DFT results

At the DFT-r2SCAN level, SrMgNi3Zn in P-6m2 shows a net magnetic moment of 0.00 μB/atom.
According to r2SCAN+rVV10, Zr8P9Se7 in P4mm has a shear modulus of 54 GPa and a Young's modulus of 139 GPa.
At the DFT-r2SCAN level, LiAlGe in P4/nmm shows a volume of 18.2 Å³/atom. As measured, LiAlGe (F-43m) has a volume of 17.81 Å³/atom (293 K, diffraction).
According to HSE06+D3, AlSbO3 in R-3 has a volume of 13.3 Å³/atom.
At the VASP (RPBE) level, Ir3Au on Ru(0001) at a strain of −1%, a temperature of 100 °C and a pressure of 10000 Pa shows a lowest exchange energy with the second layer of 0.08 eV, a barrier of OH + H of 0.75 eV and a log10 of the cleaning time in seconds of 2.98.
At the DFT-r2SCAN level, Pd2Pb2Ge in Cmc21 shows a density of 10.77 g/cm³, an energy above competing phases of 29 meV/atom, a cohesive energy of 3.83 eV/atom and a states at Fermi level of 0.42 per eV per atom.
At the rev-vdW-DF2 level, LuSI in Pmmn shows a volume of 32.2 Å³/atom.
According to DFT-r2SCAN, AcPdBi in P63/mmc has a volume of 28.8 Å³/atom.
According to DFT-PBE, antifluorite Rh2P(331) surface has a work function of 4.67 eV.
According to DFT-r2SCAN, D022 HfGa3 in I4/mmm has a net magnetic moment of 0.00 μB/atom.
According to DFT-r2SCAN, Ba3Pd8 in R3m has a net magnetic moment of 0.00 μB/atom.
According to DFT-r2SCAN, RbIrGe in Cmcm has a volume of 33.5 Å³/atom.
At the r2SCAN+rVV10 level, Ba3YTe2Se3(21-30) surface in P63/mcm shows a surface energy of 0.59 J/m2.
According to DFT-r2SCAN, NaCaErF6 in P3 (remark: 4f moments left out) has a net magnetic moment of 0.00 μB/atom.
At the DFT-r2SCAN level, Pb7Ge2Te10 in R-3m shows a net magnetic moment of 0.00 μB/atom.
According to DFT-r2SCAN, ordered Rb0.5K0.5I in Fm-3m has a formation energy of -1.67 eV/atom.